First-principles data

Formula & Space group & Case & Method & Volume [Å³ per atom] & expt. \\
\hline
AgInPI & R3m & - & PBE & 26 & - \\
Na$_{3}$ScAs$_{2}$ & Cmmm & at 4 GPa & PBEsol & 26 & - \\
VTaO$_{4}$ & I4$_{1}$md & +2% biaxial strain in the (001) plane & PET-OMat-S (machine-learned potential) & 12 & - \\
YScLa$_{2}$O$_{6}$ & P$\bar{3}$m1 & - & PBE & 17 & - \\
CoNi$_{2}$Si$_{6}$ & P$\bar{3}$m1 & +1.2% uniaxial strain along [0001] & PBEsol & 13 & - \\
LiNbS$_{3}$ & R$\bar{3}$ & - & PBEsol & 19 & - \\
ordered Ba$_{0.5}$Ca$_{0.5}$ZrO$_{3}$ & P4/mmm & - & PBE & 15 & - \\
rhombohedral BiFeO3 & R3c & - & PBEsol & 12 & volume 12.36 Å³/atom (296 K, diffraction) \\
WP & I41md & - & CHGNet 0.3.0 (machine-learned potential) & 14 & WP (Pnma): volume 14.39 Å³/atom (diffraction) \\
defect chalcopyrite mercury indium selenide & - & - & PBEsol & 28 & volume 28.00 Å³/atom (diffraction) \\
CuAu-ordered GaP$_{0.5}$As$_{0.5}$ & - & - & GFN1-xTB (tight binding) & 23 & - \\
Ba$_{2}$Ti$_{2}$N$_{3}$F$_{3}$ & Cm & +0.8% biaxial strain in the (010) plane & PBE & 15 & - \\
WCo2Si & Fm-3m & - & vdW-DF-cx & 12 & - \\
ZrGeTe & P4/nmm & - & PET-OMat-S+D3(BJ) (machine-learned potential) & 21 & volume 21.42 Å³/atom (diffraction) \\
ordered In$_{0.875}$Ga$_{0.125}$As$_{0.75}$Sb$_{0.25}$ & Pm & -0.8% biaxial strain in the (100) plane & PBEsol & 29 & - \\
PbSiGe$_{6}$ & Amm2 & - & PBE & 26 & - \\
polar orthorhombic zirconium(IV) oxide & - & -3% uniaxial strain along [010] & PBE & 11 & unstrained ZrO2 (Pca21): volume 11.28 Å³/atom (diffraction) \\
TaVO$_{5}$ & P2/m & - & PET-OMat-S (machine-learned potential) & 13 & TaVO5 (Pnma): volume 16.19 Å³/atom (diffraction) \\
ordered Sn$_{0.5}$Si$_{0.25}$Ge$_{0.25}$O$_{2}$ & Pmmm & +1% biaxial strain in the (001) plane & PBEsol & 11 & - \\
K$_{2}$WCuF$_{6}$ & Fm$\bar{3}$m & - & CHGNet 0.3.0 (machine-learned potential) & 16 & - \\
RhCuAl4 & I422 & +2% uniaxial strain along [110] & AM05 & 15 & - \\
KBa$_{4}$Sb$_{3}$O & I4/mcm & -1.5% biaxial strain in the (010) plane & r²SCAN & 36 & - \\
Mg$_{2}$PI & P3m1 & - & SCAN & 25 & - \\
ordered Mg$_{0.5}$Zn$_{0.5}$O & R$\bar{3}$m & - & PW91 & 10 & - \\
Nb$_{4}$TaC$_{2}$N$_{3}$ & P$\bar{6}$m2 & - & PBE & 11 & - \\
KLaNBr & R3m & +1.6% biaxial strain in the (11-20) plane & AM05 & 26 & - \\
La2Sc2Si3 & P-6m2 & at 1.5 GPa & LDA & 27 & - \\
MgO & Fm-3m & +0.75% uniaxial strain along [110] & PBE+D3(BJ) & 9 & unstrained MgO (Fm-3m): volume 9.34 Å³/atom (diffraction) \\
LiLaGeP2 & Pmmm & - & SevenNet-0 (machine-learned potential) & 20 & - \\
elemental tantalum & Im$\bar{3}$m & +2% biaxial strain in the (001) plane & spline MEAM (force field) & 19 & unstrained Ta (Im-3m): volume 18.06 Å³/atom (diffraction) \\
SrAgSF & P4/nmm & -3.6% uniaxial strain along [001] & PBEsol & 18 & - \\
cubic perovskite strontium tin oxide & - & +1% uniaxial strain along [111] & PBEsol & 13 & unstrained SrSnO3 (Pnma): volume 13.13 Å³/atom (diffraction) \\